Calculated properties

rhombohedral BaTiO3 (space group R3m), +3% biaxial strain in the (10-10) plane, other dimensions held; RS-DDH; computed minimum direct band gap: 4.882 eV; vs experimental value: unstrained BaTiO3 (tetragonal, P4mm): smallest direct gap 3.13 eV (single crystal, 298 K, from k^2 extrapolation, optical absorption edge)
CsCuCdSe2 (space group Cmme); TPSS; computed minimum direct band gap: 2.004 eV
BeHgMgS3 (space group Imm2), -4.5% biaxial strain in the (001) plane; HSE06; computed minimum direct band gap: 2.498 eV; E_strain: 22.75 meV atom⁻¹; average in-plane stress (tensile positive): -4.160 GPa
HfAlNaO4 (space group I-4); HSE06; computed minimum direct band gap: 5.753 eV
CdAg2SiTe4 (space group I-42m), on the lattice of Ag2CdGeTe4; HSE12; computed minimum direct band gap: 1.343 eV
LaCsS2 (space group R-3m); PBEsol; computed minimum direct band gap: 2.507 eV
MoTiY2O8 (space group I-4); DD-RSH-CAM; computed minimum direct band gap: 5.154 eV
AlSc2YN4 (space group R-3m), -0.8% biaxial strain in the (10-10) plane; HSE06; computed minimum direct band gap: 2.307 eV; E_strain: 2.019 meV atom⁻¹; average in-plane stress (tensile positive): -3.626 GPa
ilmenite-type magnesium metasilicate, +6.75% shear strain between [11-20] and [0001]; r2SCAN; computed minimum direct band gap: 7.140 eV; vs experimental value: unstrained MgSiO3 (enstatite, Pbca): band gap 8.8 eV (300 K, normal-incidence specular reflectance)
ordered Sc0.75Al0.25N (space group Pm-3m); vdW-DF-C09; computed minimum direct band gap: 0.338 eV
LuScO4 (space group Cm), on the lattice of LuYO4; PBEsol+U; computed minimum direct band gap: 3.311 eV
Cd3MgSTe3 (space group R3m); HSE06; computed minimum direct band gap: 1.347 eV
YScO3 (yttrium scandate) (space group R3c); r²SCAN+D3(BJ); computed minimum direct band gap: 5.148 eV
CuC4N3 (space group Ima2), on the lattice of AgC4N3; sX-LDA; computed minimum direct band gap: 4.514 eV
AgBa2As (space group Fm-3m); HSE06; computed minimum direct band gap: 0.865 eV; harmonic average of the effective mass of holes over crystal directions: 0.257 m₀
CsPbBr3 (cesium lead tribromide) (space group R-3c), +1.5% biaxial strain in the (0001) plane; evGW0@r²SCAN; computed minimum direct band gap: 3.349 eV
Cu2LuLaO2Se2 (space group P4mm), -2% biaxial strain in the (100) plane; TASK; computed minimum direct band gap: 2.181 eV
Mg2CaP2O8 (space group P-3); HSE06; computed minimum direct band gap: 6.809 eV
ZrSi5N8 (space group R-3m), on the lattice of ZrGe5N8; DD-RSH-CAM; computed minimum direct band gap: 2.520 eV
LN-type zinc metatitanate, +3% biaxial strain in the (0001) plane; HSE06; computed minimum direct band gap: 4.661 eV; vs experimental value: unstrained ZnTiO3 (R-3): band gap 3.1 eV
Si7Ge9 (space group P3m1); HSE06; computed minimum direct band gap: 0.929 eV
InAuS2 (space group R-3m), -1% uniaxial strain along [0001]; LAK; computed minimum direct band gap: 2.035 eV
WSrMg2O6 (space group C2/m), on the lattice of Cd2SrWO6; TASK; computed minimum direct band gap: 3.419 eV
ZnNa2SiSe4 (space group I-42m); HSEsol; computed minimum direct band gap: 2.949 eV
BaS3 (barium trisulfide) (space group Aea2), +1.2% uniaxial strain along [010]; OFR2; computed minimum direct band gap: 1.199 eV; vs experimental value: BaS3 (P-421m): optical gap 2.6 eV (give or take 0.1, at room temperature, from a Tauc plot of transmittance, on a polycrystalline film)
SrS (strontium sulphide) (space group R3m); PBE0; computed minimum direct band gap: 4.798 eV; vs experimental value: SrS (NaCl structure, Fm-3m): smallest direct gap 4.83 eV (2 K, at X)
Ga6AsP3Sb2 (space group P1); mBJ; computed minimum direct band gap: 1.379 eV
Al4C2SSe (space group I-4), +5.4% shear strain between [100] and [001]; HSE06; computed minimum direct band gap: 2.130 eV
HfK2Cl4Br2 (space group I4/m), on the lattice of Rb2HfCl4Br2; HSE06; computed minimum direct band gap: 5.053 eV
AlGa2PTe3 (space group Cm); PBEsol0; computed minimum direct band gap: 1.401 eV
ordered AlAs0.6Sb0.4 (space group Imm2), +3% biaxial strain in the (001) plane; TM; computed minimum direct band gap: 0.743 eV
LiThNSe (space group R-3m), +2.25% shear strain between [11-20] and [1-100]; PBE0-1/3; computed minimum direct band gap: 4.156 eV; E_strain: 1.394 meV atom⁻¹; shear stress τ: 1.051 GPa